Na3ScF6 (P2_1/c)
functional: DFT (PBE)
remark: doubtful: it includes the strain energy of another functional's geometry
enthalpy of formation: -3.2 eV per atom

Au6CSi2 (P-62m), 16 GPa
functional: PET-OMat-S (machine-learned potential)
atomic volume: 15 Å^3/atom

Ba2TiNbO6 (Fm-3m)
functional: DFT (PBE)
ν_VRH: 0.249
longitudinal sound velocity v_l (polycrystalline): 6.853 km/s
transverse wave speed c_T in a polycrystalline solid: 3.963 km/s
Debye temperature from elastic wave velocities: 549.3 K

Al3AsSb2 (P3m1), (11-20) biaxial strain, ε = -1.5%
functional: DFT (PBE)
calculated direct gap E_g,dir: 0.305 eV

PtCoSi2 (Pmc21), +2.4% uniaxial strain along [100]
functional: DFT-LDA
D(E) averaged from about 0.2 eV below to about 0.2 eV above E_F: 0.196 states/eV per atom
energy relative to the unstrained structure: 3.054 meV atom⁻¹
longitudinal stress in uniaxial tension (+) or compression (−): 3.693 GPa

AgAlSSe (Cc), (010) biaxial strain, ε = -0.75%
functional: MACE-MPA-0 (machine-learned potential)
energy relative to the unstrained structure: 0.647 meV atom⁻¹
mean biaxial stress (tension positive): -0.583 GPa

CoNi3Ge2Si2 (P4mm), under uniaxial strain of -1.6% in the [001] direction
functional: DFT-LDA
calculated energy band gap: 0.0 eV

MgZn2O3 (Imm2)
functional: vdW-DF
CBM effective mass: 0.25 m₀

Nb3Mo5N8 (Cm), under uniaxial strain of +0.8% in the [100] direction
functional: DFT (PBE)
energy relative to the unstrained structure: 0.716 meV atom⁻¹
longitudinal stress in uniaxial tension (+) or compression (−): 2.724 GPa

Bi2RuFeO6 (R3), (0001) biaxial strain, ε = -0.8%
functional: DFT (PBE)
lattice parameter along the a axis: 5.619 Å
c: 14.02 Å
density: 8.716 g cm⁻³
mean NN distance: 2.083 Å
shortest center-to-vertex distance in the Fe coordination polyhedron: 1.981 Å
maximum distance from Fe to its first-shell neighbors: 2.178 Å

ordered Ge1.5Si1.5N4 (Imm2)
functional: DFT-LDA
calculated direct gap E_g,dir: 1.934 eV

Cd3SSeTe (Imm2)
functional: DFT (PBE)
enthalpy of formation: -0.5 eV per atom

CrNiTe2 (P-3m1), under uniaxial strain of +1.5% in the [11-20] direction
functional: DFT (PBEsol)
atomic volume: 19 Å^3/atom

Sn3N4 (P31c)
functional: DFT (PBEsol)
atomic volume: 17 Å^3/atom

orthorhombic tridymite (SiO2) (C222_1), (001) biaxial strain, ε = +2.4%
functional: Tersoff (force field)
atomic volume: 16 Å^3/atom
measured: unstrained SiO2 (C2221): volume 15.08 Å³/atom (diffraction)

AgBiS2 (R-3m)
functional: DFT (PBE)
atomic volume: 23 Å^3/atom
measured: AgBiS2 (P-3m1): volume 22.79 Å³/atom (diffraction)

Co5Cu3 (P-6m2), (0001) biaxial strain, ε = +2.4%
functional: DFT (PBE)
D(E) averaged from about 0.2 eV below to about 0.2 eV above E_F: 0.832 states/eV per atom
spin polarization around the Fermi energy: -59.98 %
maximum spin magnetic moment on a single atom: 1.773 Bohr magnetons
mean biaxial stress (tension positive): 7.709 GPa

alpha-SnSe (Pnma), -2.4% biaxial strain in the (100) plane
functional: DFT-LDA
atomic volume: 25 Å^3/atom
measured: unstrained SnSe (Fm-3m): volume 27.27 Å³/atom (diffraction)

cubic BaTiO3 (Pm-3m), started as Pmmm
functional: DFT (PBEsol)
density: 6.181 g cm⁻³
mean NN distance: 2.150 Å
lattice parameter along the a axis: 3.972 Å
minimum Ti–neighbor distance d_min: 1.986 Å
measured: density 6 g/cm³ (cubic perovskite, approximate), a = 4.01 Å (cubic perovskite, just above 120 C)

ordered MgS0.5Se0.5 (P3m1)
functional: PBE+D3(BJ)
calculated direct gap E_g,dir: 2.658 eV

LaYNb2O8 (P2)
functional: r2SCAN meta-GGA
calculated energy band gap: 3.8 eV

Ga3AlAs4 (P3m1), +0.75% uniaxial strain along [0001]
functional: GFN1-xTB (tight binding)
atomic volume: 24 Å^3/atom

Ti3Mo3C4Si2 (P-3m1)
functional: SevenNet-l3i5 (machine-learned potential)
Voigt–Reuss–Hill shear modulus: 80.82 GPa
Hill-averaged Young's modulus: 213.1 GPa
stiffness matrix element C11: 303.2 GPa
stiffness matrix element C12: 137.1 GPa
stiffness matrix element C13: 154.5 GPa
stiffness matrix element C33: 260.5 GPa

GaS (P6_3mc)
functional: LDA (VWN)
remark: doubtful: it includes the strain energy of another functional's geometry
energy relative to the P-6m2 phase: 0.06 meV atom⁻¹

FeIr6Co (P4/mmm)
functional: DFT (PBE)
remark: not the ground state; doubtful
magnetic moment per atom: 0.1 μB/atom

3R-AgAlO2
functional: DFT-LDA
wavenumber of the lowest-lying optical phonon at the Brillouin zone centre (negative if imaginary): 104.0 cm-1
ε_∞ (isotropic average): 5.984
static refractive index n(0) averaged over directions: 2.446
double refraction (n_e − n_o): -0.227

SnSi5 (P-3m1)
functional: MACE-MPA-0 (machine-learned potential)
atomic volume: 23 Å^3/atom

ordered Ta0.5Nb0.5O2 (Pmmm)
functional: r2SCAN meta-GGA
D(E) averaged from about 0.4 eV below to about 0.4 eV above E_F: 0.387 states/eV per atom

MoAg (R-3m)
functional: r2SCAN meta-GGA
enthalpy of formation: 0.6 eV per atom

AuBiNCl (R3m)
functional: DFT-LDA
atomic volume: 19 Å^3/atom

ordered Sn0.5Si0.5O2 (Cmmm), +6.75% [001]/[010] shear strain
functional: DFT (PBEsol)
wavenumber of the lowest-lying optical phonon at the Brillouin zone centre (negative if imaginary): 133.0 cm-1
ε_∞ (isotropic average): 4.093
static refractive index n(0) averaged over directions: 2.023

GdVO4 (I41/amd), -1% biaxial strain in the (001) plane
functional: SevenNet-0 (machine-learned potential)
atomic volume: 14 Å^3/atom
measured: unstrained GdVO4 (I41/amd): volume 13.86 Å³/atom (293 K, diffraction)